First-principles data

formula & space group & system & experiment & theory & remark & result \\
\hline
cubic Mg4SiGeSe8 & F-43m & - & - & CAM-B3LYP & - & average volume per atom 22.5 Å³ per atom \\
rhombohedral Ni5O8 & R-3m & substitutional Cl on the O site (3-fold site), 1 in 16 & - & r2SCAN & - & density of states N(E) averaged over approximately EF ± 0.4 eV 0.344 states/eV per atom; spin polarisation in the vicinity of the Fermi level 63.99 %; total spin moment ms of the cell 8.998 Bohr magnetons; maximum local spin moment 1.643 Bohr magnetons \\
cubic Cu4AgU & F-43m & - & - & r2SCAN+SOC & not the ground state & density of states N(E) averaged over approximately EF ± 0.4 eV 0.709 states/eV per atom; maximum local spin moment 2.080 Bohr magnetons; max. abs. orbital moment on a single atom 1.242 Bohr magnetons \\
cubic PdPtZrSc & F-43m & (110) surface, 7.0 Å film & - & HSE06 & - & calculated energy gap 0.00 eV \\
monoclinic AgNCS & P2_1/m & - & AgNCS (C2/c): volume = 17.71 Å³/atom (diffraction) & vdW-DF2 & - & average volume per atom 21.3 Å³ per atom \\
orthorhombic Sc5PS4 & Immm & neutral vacancy on the Sc sublattice (site 3 of 3), 30-atom cell & - & r2SCAN & - & density of states N(E) averaged over approximately EF ± 0.4 eV 0.419 states/eV per atom \\
FeGe2 & - & (100) slab, about 9 Å thick, with Sn for the outermost Ge & - & HSE06 & - & calculated energy gap 0.00 eV \\
W2Fe3Si & P63/mmc & (10-10) surface, 12.2 Å film & - & HSE06 & - & calculated energy gap 0.00 eV \\